Cd2P3I [C2/c, no. 15] | hybrid DFT (HSE06) | theoretical least direct gap 2.31 eV [experimental value: Cd2P3I (Cc): band gap = 1.83 eV]
HfB [Cmcm] | DFT (r2SCAN) | net magnetic moment 0.0 μB per atom
La2Si2O7 [C2/m] | DFT (r2SCAN) | formation energy -3.4 eV per atom
AgBr2 [C2/m], wavelength: 633, thickness: 10 | r²SCAN, from the optical spectrum | plasma energy of the free electrons 3.60 eV
ThP [Fm-3m] | DFT (r2SCAN) | width of the hyperbolic range of photon energy 0.00 eV | chroma C* 12 | lightness L* 51 | redness a* 1 | yellowness b* -12 | least plasma energy over polarisations 5.63 eV
LiBaLuO3 [Cmcm], temperature: 400, grain: 100 | Boltzmann equation in PET-MAD, on a structure that the potential relaxed and DFT didn't | share of the lattice thermal conductivity that is tunnelling between modes at 400 K by the Boltzmann equation in a learned potential 10 % | share of the heat-carrying phonons' scattering that is by four-phonon collisions at 400 K by the Boltzmann equation in a learned potential 9 % | free path beyond which half of the heat is carried at 400 K by the Boltzmann equation in a learned potential 8.8 nm | mean lattice thermal conductivity in grains of 100 nm at 400 K by the Boltzmann equation in a learned potential 2.73 W/(m K)
Na3Nb3O6(BO3)2 [P-62m] | DFT (r2SCAN) | volume 13 Å³ per atom
TeSe2 [C2] | DFT (r2SCAN) | theoretical Kane energy of the transition across the least direct gap 2.54 eV | theoretical height of the onset of absorption above the band gap 0.19 eV
CsCdScSe3 [Cmcm, no. 63] | an independent-particle absorption spectrum (r²SCAN, shifted to HSE06's gap) | birefringence at 589 nm 0.272 | refractive index at 589 nm 2.56 | theoretical height of the onset of absorption above the band gap 0.07 eV
Cs2TlInF6 [Fm-3m] | DFT (r2SCAN) | density 5.49 g/cm³ | energy above competing phases -8 meV/atom | cohesive energy 3.88 eV/atom
Na4BaTe2 [P21/m, no. 11] | r²SCAN+rVV10 | volume 37 Å³ per atom
YSbSe [P4/nmm, no. 129] | DFT (r2SCAN) | share of sunlight that a flat surface absorbs 50 % | plasmonic quality −ε1/ε2 at 633 nm 0.00 | reflectance at 633 nm 43 % | transmittance of daylight through a film 10 nm thick 52 % | contrast of the reflectance between polarisations at 633 nm 16 points | mean ε2 of the transitions between bands from 800 to 2500 nm 5.0
Cs4PbSe3 [Cm, no. 8] | r²SCAN with spin-orbit coupling | valley splitting of the valence edge in r2SCAN 0.000 meV
TlAg2AlTe4 [I-4, no. 82] | r²SCAN with spin-orbit coupling | inversion energy by r2SCAN (negative if inverted) 0.32 eV
NaPb4CuTe5 [I-4, no. 82] | DFT (r2SCAN) | mean electron effective mass 0.30 electron masses
AsSCl [P21/c, no. 14] | HSE06+D3 | formation energy -0.4 eV per atom